First-principles data

KAg3ZrSe2S2 (Cmm2, No. 35) by evGW0@PBEsol → computed band gap 2.15 eV
BiSbSe2Te (R3m, No. 160), free-standing 2D crystal, 1 layer by rev-vdW-DF2 → computed band gap 0.86 eV; vs experiment: bulk BiSbSe2Te (phase not stated): band gap 0.3 eV (single crystal, approximate, bulk gap of topological insulator)
CaPdBN (P4/nmm, No. 129), (100) surface plane, 13.1 Å film by LDA → computed band gap 0.00 eV
ScOCl (Pmmn, No. 59), free-standing 2D crystal, 3 layers by HISS → computed band gap 6.86 eV
IrRh2, thin film exposing the (001) face, about 11 Å thick, with Ni for the outermost Ir by HSE06 → computed band gap 0.00 eV
LiRaAgAs2 (I-4m2, No. 119), (100) surface plane, 6.9 Å film by MVS → computed band gap 0.00 eV
Na4HgP2 (R-3m, No. 166), (11-20) surface plane, 5.0 Å film by HSE06@PBE → computed band gap 1.34 eV
Li3AlGa2O6 (Cm, No. 8), (010) surface plane, 4.6 Å film by GW (G0W0@r²SCAN) → computed band gap 5.73 eV
CsClF6 (R-3m, No. 166), (11-20) surface plane, 14.3 Å film by r2SCAN → computed band gap 3.16 eV
BeGeN2 (Pna21, No. 33), (010) surface plane, 14.8 Å film by r2SCAN → computed band gap 3.01 eV; vs experiment: bulk BeGeN2 (Pmc21): band gap 4.9 eV (powder, diffuse reflectance)
K2PbSn2Se4 (C2/m), (010) surface, 8.3 Å film by HSE06 → computed band gap 1.95 eV
Hf2ZrTiN4 (R-3m, No. 166), (11-20) surface plane, 6.3 Å film by HSE06 → computed band gap 0.00 eV
CaZn3Al (I4mm, No. 107), (100) surface plane, 8.3 Å film by HSE06 → computed band gap 0.00 eV
CoPtCu2 (I4/mmm, No. 139), (100) surface plane, 3.6 Å film by PBEsol+SOC → computed band gap 0.00 eV
TaWAu (P4/nmm, No. 129) by r2SCAN → computed band gap 0.00 eV
MgZnC2N4 (P2/m, No. 10) by HSE06 → computed band gap 3.43 eV
Nb8Ru, (101) film, about 9 Å thick ({310} on the underlying cubic axes), with Ta for the outermost Nb by HSEsol → computed band gap 0.00 eV
IrSiTe (P21/c), (010) surface, 9.4 Å film by r2SCAN → computed band gap 0.15 eV
K2Pb2AsSb (P3m1, No. 156), (11-20) surface plane, 4.4 Å film by HISS → computed band gap 1.15 eV
CaAgAuSiS4 (C2, No. 5) by mBJ → computed band gap 1.70 eV
TaZn8 (I4/mmm, No. 139), (100) surface plane, 16.3 Å film by HSE06 → computed band gap 0.00 eV
FeRh4Si2 (R-3m, No. 166), (10-11) surface plane, 6.9 Å film by HSE06 → computed band gap 0.00 eV
Y3Pd2Zn (P-3m1, No. 164), (10-10) surface plane, 4.3 Å film by HISS → computed band gap 0.00 eV
Ta4Nb3WIr2 (Amm2, No. 38) by HSE06 → computed band gap 0.00 eV
Zr4CoGa (P4/mcc, No. 124), (101) surface plane, 4.1 Å film by vdW-DF3-opt1 → computed band gap 0.00 eV
PdPt3Ge2 (Pmc21) by HISS → computed band gap 0.00 eV
RaCa2Sb2 (P-3m1, No. 164) by N12 → computed band gap 1.23 eV
BeZnS2 (Pna21, No. 33), (100) surface plane, 6.2 Å film by WC → computed band gap 3.19 eV
La2InGa (Fm-3m, No. 225), (110) surface plane, 16.2 Å film by r²SCAN+D3(BJ)-ATM → computed band gap 0.00 eV
Ca6CuPd2Au3 (Cmmm, No. 65) by PBEsol → computed band gap 0.00 eV
Pd2Te2SeS (P21), (100) surface, 12.2 Å film by LDA → computed band gap 0.00 eV
Rb2InBiBr6 (R3) by SOGGA11-X → computed band gap 3.78 eV